Computed values

[DFT-PBE] SiGe (P3m1), neutral Si vacancy (site 3 of 4), 32-atom cell: computed highest occupied to lowest unoccupied eigenvalue gap = 0.000 eV
[DFT (r2SCAN)] Ge2PbSi (P1), neutral Ge vacancy (site 3 of 4), 32-site supercell: average displacement of first-nearest-neighbor atoms away from the defect site = -0.291 Å, largest displacement magnitude among host-lattice atoms = 0.579 Å
[AM05] niobium diarsenide (NbAs2) (C2/m) (remark: doubtful: it includes the strain energy of another functional's geometry): ΔHf = -0.57 eV per atom
[PBE+D3(BJ)] Sb2SSeI2 (P21/m), neutral Se vacancy, 24-atom cell: average displacement of first-nearest-neighbor atoms away from the defect site = -0.199 Å, largest displacement magnitude among host-lattice atoms = 0.549 Å
[DFT-PBEsol] PtRu2 (Immm), neutral Ru antisite on the Pt site, 27-atom cell, Ru-rich growth conditions: formation energy = 0.26 eV
[DFT (LDA)] NbSe4Te4W3 (Pm) (remark: doubtful): electronic density of states near the Fermi level (within about 0.4 eV) = 0.315 states/eV per atom
[PET-OMat-S (machine-learned potential)] ordered PbS0.8Se0.2 (C2/m) (remark: without LO-TO splitting): highest optical phonon frequency at Γ = 206 cm^-1
[PET-OMat-S (machine-learned potential)] SnSi2Ge3 (P3m1): C44 = 35.00 GPa, polycrystalline Poisson's ratio ν (Hill average) = 0.231, empirical-model Hv = 5.867 GPa, longitudinal acoustic velocity (polycrystalline average) = 4.995 km s⁻¹, vt (polycrystal) = 2.956 km s⁻¹, elastic-constant Debye temperature TD = 335.9 K
[HSE06@PBE] wurtzite beryllium monoxide(10-10) surface, 4.7 Å slab: computed Eg^dir = 7.062 eV; vs measured: bulk BeO (wurtzite, P63mc): band gap 10.6 eV
[optB88-vdW] C2NPZr6 (R3): electronic density of states near the Fermi level (within about 0.4 eV) = 0.634 states/eV per atom, formation energy referenced to the R3c phases of Zr3CN and Zr3CP = 16.73 meV per atom
[DFT-PBEsol] metallic silver (Ag): volume per atom = 16.6 A^3/atom; vs measured: volume 17.06 Å³/atom (diffraction)
[DFT-PBEsol] ordered Ge0.25Si0.75O2 (C2/m), neutral Ge antisite on the Si site (site 2 of 2), 36-site supercell: average displacement of first-nearest-neighbor atoms away from the defect site = 0.070 Å, largest displacement magnitude among host-lattice atoms = 0.082 Å
[PET-MAD-S 1.6 (machine-learned potential)] Al4CuIr (I422) (remark: without LO-TO splitting): highest optical phonon frequency at Γ = 342 cm^-1
[HSE06@PBE] cadmoselite (cadmium(II) selenide), (10-10) surface plane, 14.9 Å slab: conduction band minimum below the vacuum level = 4.38 eV; vs measured: CdSe (wurtzite, P63mc): electron affinity 4.95 eV (300 K)
[DFT-PBE] As4Ba3Cd2(010) surface (C2/m), 7.0 Å slab: average nearest-neighbour interatomic distance = 2.809 Å, film thickness t from the outermost nuclear positions = 5.081 Å, minimum nearest-neighbour distance = 2.351 Å
[DFT-PBE] CoCs3F6(110) surface (Fm-3m), 10.2 Å slab (remark: not the ground state; doubtful: the run may have ended in a false, metastable or unconverged electronic or spin state): maximum local spin moment = 3.005 Bohr magnetons